First-principles data

compound	space group	system	method	calculated E$_{g}$ [eV]	experiment
Ba$_{2}$SrPbSe$_{4}$	P2/m, monoclinic	ε$_{biax}$ = +2.25% in the (001) plane	B3PW91	3.24	-
Mo$_{5}$Ru	P4/mmm, tetragonal	-	OFR2	0.00	-
ordered In$_{0.375}$Ga$_{0.625}$P$_{0.25}$As$_{0.75}$	R3m, rhombohedral	-	vdW-DF3-opt2	0.00	-
AlSb	F-43m	-3% uniaxial strain along [111], other dimensions held	revPBE0	2.19	unstrained AlSb (F-43m): band gap 1.68 eV (27 K)
ZrIr$_{2}$Pd	P4/mmm, tetragonal	-	HSE	0.00	-
barium titanate	C222$_{1}$, orthorhombic	-	RS-DDH	3.83	BaTiO3 (P4mm): band gap 3.3 eV (n-type)
ordered Sr$_{2}$BO$_{3}$Br$_{0.5}$Cl$_{0.5}$	P3m1, trigonal	-	HSE	4.69	-
BaCaBeSb$_{2}$	Cmc2$_{1}$, orthorhombic	-	HSE	0.66	-